We ran r2SCAN on SnSi5Ge6 in P3m1 (+3% (0001) biaxial strain, out-of-plane dimension fixed) and found that its ΔE vs. the undeformed cell is 22.67 meV/atom and its mean in-plane stress σ_∥ (positive = tensile) is 5.087 GPa. We ran PBE on Si2N2O in Cmc21 (at 5 GPa) and found that its lattice parameter a is 8.867 Å, its b-axis length is 5.452 Å, its cell parameter along the c axis is 4.834 Å, its theoretical density is 2.847 g cm⁻³, its average nearest-neighbor distance is 1.668 Å and its minimum first-shell distance around N is 1.721 Å. When Si2N2O (Cmc21) is measured, a = 8.891, b = 5.478, c = 4.83 Å (diffraction, on the paper's own axes). When Si2N2O (sinoite, Cmc21) at ambient pressure is measured, the density is 2.84 g/cm³. When Ge2Ti2Te5 in P-3m1 (-0.75% equibiaxial strain in (11-20)) is calculated with rev-vdW-DF2, the density of states N(E) averaged over approximately E_F ± 0.2 eV is 0.744 states/eV per atom, the ΔE vs. the undeformed cell is 0.781 meV/atom and the mean in-plane stress σ_∥ (positive = tensile) is -0.606 GPa. We ran PBEsol on α-Si3N4 ([1-100] axis strained by +1.5%, remaining dimensions unchanged) and found that its m_e* is 0.70 mₑ. Experiment gives Si3N4 (amorphous) an electron mass of 0.5 m_e (film, approximate value). We ran rev-vdW-DF2 on PbZnSe2 in Cm and found that its hole eff. mass (directional harmonic avg.) is 0.294 mₑ. When InTe2 in P-3m1 (-1% equibiaxial strain in (001)) is calculated with PBE, the density of states N(E) averaged over approximately E_F ± 0.2 eV is 0.585 states/eV per atom, the ΔE vs. the undeformed cell is 1.331 meV/atom and the mean in-plane stress σ_∥ (positive = tensile) is -0.627 GPa. When MgPb2O3 in P4mm is calculated with SevenNet-l3i5 (machine-learned potential) (remark: doubtful: it includes the strain energy of another functional's geometry), the formation energy per atom is -1.45 eV atom⁻¹. We ran GFN1-xTB (tight binding) on B2NP in Cm (remark: without LO-TO splitting) and found that its highest optical phonon frequency at Γ is 1000 cm-1. When diopside (CaMgSi2O6) in C2/c ([010] axis strained by +1.5%, remaining dimensions unchanged) is calculated with PET-OMat-S (machine-learned potential), the ΔE vs. the undeformed cell is 1.236 meV/atom and the uniaxial stress (tension positive) is 2.288 GPa. When Cd2SnSiO6 in R3 (-1.2% equibiaxial strain in (10-10)) is calculated with HSE06@PBE, the calculated bandgap energy is 3.31 eV. We ran r2SCAN on Hf4Sn2SiGeO16 in P-4m2 and found that its V/N is 12.0 Å^3/atom. When In2Ga3YN6 in P3m1 (-1.5% biaxial strain in the (0001) plane) is calculated with HSE06@PBE, the calculated lowest direct band-gap energy E_dir is 1.620 eV. We ran HSE06 on cristobalite-like BPO4 (uniaxial strain ∥ [110]: -1.5%) and found that its calculated lowest direct band-gap energy E_dir is 9.438 eV. When Fe2S3 in R-3c (uniaxial strain ∥ [0001]: +1.5%) is calculated with PBEsol, the ΔE vs. the undeformed cell is 1.540 meV/atom and the uniaxial stress (tension positive) is 2.441 GPa. We ran SevenNet-0 (machine-learned potential) on ordered Sn0.1Ge0.8Si0.1 in Cm and found that its formation energy per atom is 0.01 eV atom⁻¹. We ran SevenNet-0 (machine-learned potential) on GeSSe in P1 (remark: doubtful: it relaxed to a cell whose proportions differ from the given one's by over 8%) and found that its formation energy per atom is -0.30 eV atom⁻¹.